First-principles data

When monoclinic Bi2Sb2Se3Te3 (Cm) (at p = 1.5 GPa) is calculated with PET-MAD-S 1.6+D3(BJ) (machine-learned potential) (remark: without LO-TO splitting), the top zone-centre optical mode is 194 cm-1.
When monoclinic Sn2GeSiO8 (Pm) (+1.5% biaxial strain in (001), no Poisson relaxation) is calculated with GW (G₀W₀@PBE), the theoretical band-gap energy is 2.8 eV.
We ran PBE+D3(BJ) on trigonal SnWS2Se2 (P3m1) and found that its Fermi-level density of states is 0.243 states/eV per atom.
We ran GFN1-xTB (tight binding) on wurtzite Si0.5Ge0.5 (P63mc) and found that its VRH shear modulus G is 37.86 GPa, its aggregate Young's modulus Y (VRH) is 97.34 GPa and its ΔE relative to R3 is 13.71 meV atom⁻¹.
We ran MS2 on Sb4S2TeSeI4 (Pm) (+3.6% shear strain between [010] and [100]) and found that its electron effective mass m* is 0.33 m0.
When a two-dimensional structure of MnCl2 is calculated with HSE06, the max. atomic spin moment m_s is 4.583 Bohr magnetons.
We ran rev-vdW-DF2 on Pb3Ge7 (Cm) (remark: doubtful: it includes the strain energy of another functional's geometry) and found that its ΔE_f is 0.2 eV per atom.
When rhombohedral ordered Sn0.25Si0.75 (R3m) is calculated with HSE06, the theoretical smallest direct gap is 0.978 eV.
When monoclinic PbSeO3 (P21/m) ([100] axis strained uniaxially by -0.5%) is calculated with rev-vdW-DF2, the V/N is 16 Å3/atom. Experiment gives unstrained PbSeO3 (P21/m) a volume of 15.93 Å³/atom (diffraction).
When anatase HfO2 (I41/amd) is calculated with PBE, the relative energy (fluorite-type polymorph taken as zero) is -96.30 meV atom⁻¹.
When monoclinic Li2TaNbO6 (C2) is calculated with HSEsol, the theoretical band-gap energy is 5.2 eV.
When monoclinic Zr2TiGeO8 (Cm) (ε_biax = +1% in the (100) plane) is calculated with PBE0, the theoretical band-gap energy is 5.4 eV.
When a sheet of GeSe (-1.5% biaxial strain in its plane) is calculated with PBEsol, the nearest-neighbor distance averaged over all atoms is 2.515 Å, the thickness between the outermost atoms is 2.686 Å, the shortest Se nearest-neighbour distance is 2.515 Å and the longest Se bond length in the first coordination shell is 2.661 Å.
When tetragonal GaAl2P3 (I-4m2) (ε_biax = -2% in the (100) plane) is calculated with GFN1-xTB (tight binding), the elastic strain energy is 7.719 meV atom⁻¹ and the average in-plane stress (tensile positive) is -2.937 GPa.
We ran PBE on trigonal AlBN2 (P3m1) and found that its V/N is 8 Å3/atom.
When monoclinic ordered Ge1.5Si1.5N4 (C2) ([001] axis strained uniaxially by +1.2%) is calculated with PET-OMat-S+D3(BJ) (machine-learned potential), the elastic strain energy is 0.989 meV atom⁻¹ and the uniaxial stress (tension positive) is 2.507 GPa.
We ran PBEsol on monoclinic TiSe2O6 (P21/c) (ε_biax = +3% in the (100) plane) and found that its theoretical smallest direct gap is 2.528 eV.
When monoclinic Cd3Zn3S5Se (Cm) is calculated with Stillinger-Weber (force field), the V/N is 23 Å3/atom.
We ran PBE on trigonal ScGe2GaTe5 (P3m1) (remark: doubtful: it includes the strain energy of another functional's geometry) and found that its ΔE_f is -0.4 eV per atom.
We ran PBE on a two-dimensional structure of ordered In0.75Ga0.25Te and found that its unit cell dimension a is 4.303 Å, its cell length b is 7.457 Å, its nearest-neighbor distance averaged over all atoms is 2.760 Å, its thickness between the outermost atoms is 5.564 Å, its shortest In nearest-neighbour distance is 2.661 Å and its longest In bond length in the first coordination shell is 2.894 Å.
We ran PBE on monoclinic ordered NbAs0.5P0.5 (Cm) and found that its unit cell dimension a is 12.07 Å, its cell length b is 3.412 Å, its lattice parameter c is 10.21 Å, its ρ is 7.198 g cm⁻³, its nearest-neighbor distance averaged over all atoms is 2.561 Å and its cell angle beta (conventional cell) is 106.3 degrees.
We ran r²SCAN on tetragonal Ge2Si (I-4m2) (ε_biax = +2% in the (110) plane) and found that its minimum optical phonon frequency ω_min at the Γ point (imaginary modes negative) is 83.76 cm-1.
When cubic Ti (Fm-3m) is calculated with GFN1-xTB (tight binding), the bulk modulus is 152 GPa. Measurements on Ti (P63/mmc) find a bulk modulus of 106.4 GPa (300 K, isothermal).
We ran r²SCAN on tetragonal Pb2AsVO6 (P4/mmm) and found that its Fermi-level density of states is 0.191 states/eV per atom, its spin polarisation near the Fermi level is 73.15 % and its max. atomic spin moment m_s is 1.014 Bohr magnetons.
When tetragonal Sc2CoGa8 (P4/mmm) is calculated with PBE, the unit cell dimension a is 4.135 Å and the lattice parameter c is 10.80 Å.
We ran SevenNet-l3i5 (machine-learned potential) on Co3NiSi8 (Pmmm) (+3% uniaxial strain along [001], other dimensions held) and found that its elastic strain energy is 8.372 meV atom⁻¹ and its uniaxial stress (tension positive) is 6.726 GPa.
We ran r2SCAN+SOC on Sn5Ge4Pb (R3m) and found that its DOS near E_F (about ±0.2 eV) is 0.112 states/eV per atom.
When monoclinic PtPdNi2Ge4 (Pm) is calculated with SevenNet-0 (machine-learned potential), the VRH shear modulus G is 27.02 GPa, the aggregate Young's modulus Y (VRH) is 75.98 GPa, the polycrystalline Poisson's ratio ν (Hill average) is 0.406, the longitudinal acoustic velocity (polycrystalline average) is 4.185 km/s, the isotropic aggregate V_S is 1.665 km/s and the Debye temperature Θ_D from the average sound velocity is 227.2 K.
We ran LAK on Zr2CS MAX phase (P63/mmc) (remark: doubtful: it includes the strain energy of another functional's geometry) and found that its ΔE_f is -1.5 eV per atom.
We ran PET-OMat-S (machine-learned potential) on Y2SSe2 (P-6m2) (+2% biaxial strain in the (0001) plane) and found that its elastic strain energy is 11.10 meV atom⁻¹ and its average in-plane stress (tensile positive) is 2.831 GPa.
When anti-ThCr2Si2-type Er2BiO2 is calculated with PBEsol (remark: doubtful), the DOS near E_F (about ±0.2 eV) is 2.684 states/eV per atom.
When trigonal InGa2SbBi2 (P3m1) (ε_biax = -0.75% in the (0001) plane) is calculated with PET-OMAD-S (machine-learned potential), the V/N is 32 Å3/atom.